Calculated properties

compound & space group & case & theory & remark & volume [Å^3/atom] & experiment \\
\hline
InGa$_4$YN$_6$ & No. 156 & -1.5% isotropic strain within the (0001) plane & DFT (PBEsol) & - & 12.8 & - \\
In3GaN4 & Pm & - & GFN1-xTB (tight binding) & - & 16.1 & - \\
Ga$_4$Al$_2$P$_5$As & No. 25 & ε_[010] = -1.5%, uniaxial & DFT (PBEsol) & - & 20.5 & - \\
Zr$_5$Ge$_3$ & No. 193 & - & DFT (PBE) & - & 20.2 & - \\
YNbO4 & P-4m2 & - & MACE-MPA-0 (machine-learned potential) & - & 11.8 & YNbO4 (C2/c): volume 12.22 Å³/atom (diffraction) \\
ScNbSn$_2$ & No. 31 & - & PET-OMat-S (machine-learned potential) & - & 22.2 & - \\
rutile TaO$_2$ & No. 136 & -0.5% isotropic strain within the (001) plane & r2SCAN meta-GGA & - & 11.7 & unstrained TaO2 (I41/a): volume 11.31 Å³/atom (diffraction) \\
SrScCuS$_3$ & No. 63 & - & DFT (PBEsol) & - & 19.4 & - \\
Mg$_6$AuAg & No. 139 & - & EAM (force field) & doubtful & 20.8 & - \\
MnMoN2 & P-6m2 & +1% biaxial strain in the (11-20) plane & DFT (PBEsol) & - & 9.1 & - \\
TlGeI$_3$ & No. 160 & - & DFT (PBEsol) & - & 39.6 & - \\
hollandite-type MnO$_2$ & - & (001)-layered antiferromagnetic order & DFT (PBE) & - & 11.5 & MnO2 (I4/m): volume 11.43 Å³/atom (diffraction) \\